crystal  symmetry  method  cell volume per atom [A^3/atom]  measured
D024 HfPd₃  P6₃/mmc, no. 194  GGA-PBE  16.2  volume 15.57 Å³/atom (diffraction)
MnVO4  C2/c  r2SCAN+U  12.2  -
ordered SrSe₀.₅S₀.₅  R3̄m, no. 166  HSEsol  28.2  -
Na3Sb5O13  R3m  r²SCAN  13.1  -